Task: estimate the rev-vdW-DF2 result for YTi2InC (P4/mmm) (on the lattice of ScTi2InC).
Answer: D(E) averaged from about 0.2 eV below to about 0.2 eV above E$_F$ 0.676 states/eV per atom

Task: estimate the HSE result for CuPtTi (P$\bar{6}$m2).
Answer: θ$_D$ from elastic constants 224.2 K

Task: estimate the r2SCAN+D3(BJ) result for 4H-tin disulfide (P6$_3$mc) ((0001) in-plane biaxial strain of +2%).
Answer: lattice strain Δd/d$_0$ of the (0001) planes -1.531 %

Task: estimate the LDA result for barium hexafluorosilicate (Fm$\bar{3}$m).
Answer: calculated direct gap E$_g$,dir 6.906 eV

Q: What does PET-OMat-S+D3(BJ) (machine-learned potential) give for Sr4Te2Br3Cl (Cm)?
A: The bulk modulus is 29 GPa.

Task: estimate the GGA-PBEsol result for CuBa$_2$O$_3$ (Immm) (remark: without LO-TO splitting).
Answer: highest Γ-point phonon frequency 471 cm^-1

Task: estimate the r2SCAN+D3(BJ) result for GaLuTe$_3$ (Cmc2$_1$).
Answer: electron effective mass m* 0.27 m_e

Task: estimate the rev-vdW-DF2 result for GaAgGe$_5$ (P4/mmm).
Answer: D(E) averaged from about 0.2 eV below to about 0.2 eV above E$_F$ 0.399 states/eV per atom

Q: What does r²SCAN give for V$_8$SiGe$_3$ (P422) (same cell size and shape as Mo$_8$SiGe$_3$)?
A: The lowest optical phonon frequency at Γ (imaginary shown as negative) is 64.02 cm^-1.

Q: What does PET-OMAD-S (machine-learned potential) give for Zr$_2$HfSc$_3$P$_6$ (C2/m)?
A: The ΔE$_f$ is -1.5 eV per atom.

Q: What does GGA-PBEsol give for Mg3Ca (Fm-3m)?
A: The ΔE$_f$ is -0.1 eV per atom.

Measurements on unstrained Sb2Se2Te (R3m) find a volume of 28.79 Å³/atom (diffraction).
Q: What does rVV10 give for Sb$_2$Se$_2$Te (R3m) (uniaxial [1$\bar{1}$00] strain of -2.4%)?
A: The atomic volume is 30 Å³ per atom.

Task: estimate the LAK result for cesium nitrite (Amm2).
Answer: calculated E$_g$ 2.7 eV

Task: estimate the SevenNet-0 (machine-learned potential) result for CuAs3O8 (C2/m).
Answer: atomic volume 14 Å³ per atom

Q: What does AM05 give for PtBaRb$_2$O$_4$ (I$\bar{4}$m2)?
A: The D(E) averaged from about 0.2 eV below to about 0.2 eV above E$_F$ is 1.374 states/eV per atom.

Q: What does r²SCAN give for SnGe$_3$Si$_6$ (I$\bar{4}$m2) (uniaxial [110] strain of -2%)?
A: The strain energy E$_s$ is 3.104 meV/atom and the longitudinal stress in uniaxial tension (+) or compression (−) is -2.212 GPa.